Simulation summary

r2SCAN gives cubic CdO2 (space group Pa-3) (-3.6% biaxial strain in the (110) plane, other dimensions held) a static relative permittivity of 8.7.
r2SCAN predicts that niobium monoxide (space group R3̄m) (constrained to the VO lattice) has a mean density of states in a window of roughly ±0.2 eV centred on E_F of 0.352 states/eV per atom and an average v_F of 9.276 10⁵ m/s.
PBEsol gives Sr₂TiSnO₆ (space group C2/m) a formation enthalpy of -2.78 eV atom⁻¹.
PBEsol predicts that Sc₂LaNi (space group P4mm) has a calculated E_gap of 0.00 eV.
PET-OMAD-S+D3(BJ) (machine-learned potential) predicts that fluorosulfuryl azide (space group Cc) (1.5 GPa) has a minimum optical phonon frequency ω_min at the Γ point (imaginary modes negative) of 53.63 cm^-1.
LDA predicts that B2 MnPd (space group Pm-3m) (-1% biaxial strain in the (110) plane) (remark: not the ground state; doubtful) has an average v_F of 4.265 10⁵ m/s.
PBEsol gives Pb3MgSe2Te2 (space group R3m) an electron effective mass m* of 0.20 m_e.
optB88-vdW predicts that Rh₅Au (space group P4/mmm) (constrained to the Pt₅Au lattice) has a mean density of states in a window of roughly ±0.2 eV centred on E_F of 1.722 states/eV per atom.
r2SCAN predicts that PrYO2 (space group R-3m) (remark: doubtful: the cell isn't fully relaxed) has a volume of 19.8 A^3/atom.
HSE06 predicts that Sb4AlP4As (space group I-4m2) (on the lattice of In4AlP4As) (remark: doubtful) has a mean density of states in a window of roughly ±0.2 eV centred on E_F of 0.341 states/eV per atom.
rSCAN predicts that MnGa₂ (space group P6/mmm) has a total magnetic moment per atom of 0.00 μB/atom.
Experiment gives N2 (Pa-3) an optical gap of 8.5 eV (film, 6 K, VUV absorption). rev-vdW-DF2 predicts that N (space group P63/mmc) (at 1.5 GPa) has a calculated E_gap of 6.30 eV.